DFT results

ZnTe [P6₃mc], initial symmetry P63mc, configuration 1
functional: Stillinger-Weber (force field)
average volume per atom: 28 Å³/atom
measured: ZnTe (F-43m): volume 28.22 Å³/atom (diffraction)

TiNbN₂ [P4/mmm], +1% uniaxial strain parallel to [001]
functional: PET-OMAD-S (machine-learned potential)
average volume per atom: 10 Å³/atom

Al2Ga3N3As2 [R3m]
functional: LDA
average volume per atom: 15 Å³/atom

Co₃NiSi₈ [R3̄m]
functional: PBE
average volume per atom: 13 Å³/atom

RuIrNiSi6 [Imm2]
functional: MACE-MPA-0 (machine-learned potential)
average volume per atom: 15 Å³/atom

YSeH [P6̄m2]
functional: PBEsol
average volume per atom: 16 Å³/atom

PbHfS₃ [Pnma], -1.5% uniaxial strain parallel to [010]
functional: PBEsol
average volume per atom: 23 Å³/atom
measured: unstrained PbHfS3 (Pnma): volume 23.40 Å³/atom (diffraction)

GeBiSbTe₄ [Cm]
functional: rev-vdW-DF2
average volume per atom: 32 Å³/atom

rutile WO₂
functional: PBE
average volume per atom: 11 Å³/atom
measured: WO2 (P21/c): volume 11.09 Å³/atom (diffraction)

cuprite (Cu₂O), -1.5% uniaxial strain parallel to [001]
functional: rigid-ion Morse (force field)
average volume per atom: 13 Å³/atom
measured: unstrained Cu2O (Pn-3m): volume 12.96 Å³/atom (diffraction)

Si₅GeN₈ [Cc]
functional: PBEsol
average volume per atom: 11 Å³/atom

ScGaAl₂N₄ [P3m1], P3m1 site ordering, fraction of unlike pairs = 20%
functional: MACE-MPA-0 (machine-learned potential)
average volume per atom: 12 Å³/atom

Mg₄HgO₅ [Immm]
functional: PBE+D3
average volume per atom: 11 Å³/atom

Ca₃SiS [P3m1]
functional: PBEsol
average volume per atom: 27 Å³/atom

Hf₇ZrN₈ [P6̄m2], (101̄0) in-plane biaxial strain of +1%
functional: MACE-MPA-0 (machine-learned potential)
average volume per atom: 12 Å³/atom

tiemannite (HgSe), (111) in-plane biaxial strain of -2.4%
functional: PBEsol
average volume per atom: 28 Å³/atom
measured: unstrained HgSe (F-43m): volume 27.98 Å³/atom (diffraction)

Ge₄SSe₃ [Pm], (001) in-plane biaxial strain of +2%
functional: LDA
average volume per atom: 22 Å³/atom

Mg₂InAl₃O₈ [Cm], (100) in-plane biaxial strain of -2.4%
functional: PBEsol
average volume per atom: 10 Å³/atom

SnZnO2 [Pm], at 2 GPa
functional: rev-vdW-DF2
average volume per atom: 17 Å³/atom

Ga2Al3P2As3 [Cm]
functional: PBE
average volume per atom: 22 Å³/atom

TlGaSeTe [P6̄m2]
functional: PBEsol+D3(BJ)
average volume per atom: 28 Å³/atom

SrSc₂NbO₆ [P4/mmm], at p = 3 GPa
functional: PBEsol
average volume per atom: 12 Å³/atom

SiGe₅ [I4̄m2], at p = 4.5 GPa
functional: PET-OMAD-S (machine-learned potential)
average volume per atom: 21 Å³/atom

Rb2Pd3Te4 [Fddd]
functional: MACE-MPA-0 (machine-learned potential)
average volume per atom: 32 Å³/atom